Calculations on SnGa2GeP4 (Fmm2) (in the unit cell of SnIn2GeP4) with rMS-RPBEl yield an electronic DOS in a window of about ±0.2 eV centered on the Fermi energy of 0.278 states/eV per atom.
With r²SCAN-L, we obtain for carbon dioxide (Pbcn) a conduction-band effective mass of 0.74 mₑ.
With DFT (PBEsol), we obtain for Ti2FeIr2PdZnGa (I212121) a net magnetic moment μ of 0.0 μ_B/atom.
With SCAN+rVV10, we obtain for Ag3HfF7 (Cm) a conduction-band effective mass of 0.66 mₑ.
With MACE-MPA-0 (machine-learned potential), we obtain for ScTaPt4Ga2 (P-6m2) a lowest optical phonon frequency at Γ (imaginary shown as negative) of 44.78 cm^-1.
With DFT (PBEsol), we obtain for ZrNbCu2Sn4 (Cmm2) (Cmm2 ordering) a mean atomic volume of 19 Å^3/atom.
With hybrid DFT (HSE06), we obtain for SrY3Mg4 (P4/mmm) a formation enthalpy of -0.1 eV atom⁻¹.
With r²SCAN+rVV10, we obtain for GeBi2Te4 (R-3m) (under uniaxial strain of -1.2% in the [11-20] direction) a mean atomic volume of 32 Å^3/atom. As measured, unstrained GeBi2Te4 (R-3m) has a volume of 29.61 Å³/atom (diffraction).
Calculations on UCuGa (P-62m) with SevenNet-l3i5 (machine-learned potential) (remark: doubtful: it relaxed to a cell whose proportions differ from the given one's by over 8%) yield a lowest optical phonon frequency at Γ (imaginary shown as negative) of -79.72 cm^-1.
Calculations on zinc gallate spinel (ε_biax = +0.5% in the (001) plane) with DFT (r2SCAN) yield an E(ε) − E(0) of 0.363 meV per atom and a ⟨σ_∥⟩ (tension positive) of 1.222 GPa.
With r²SCAN+D3(BJ), we obtain for NbMo3Se6Te2 (P3m1) (ε_biax = +0.8% in the (0001) plane) an out-of-plane strain normal to (0001) of -0.364 %.
Calculations on Y2PtZn (P4/mmm) (on the lattice of Y2NiZn) with hybrid DFT (HSE06) yield a θ_D^el of 280.6 K.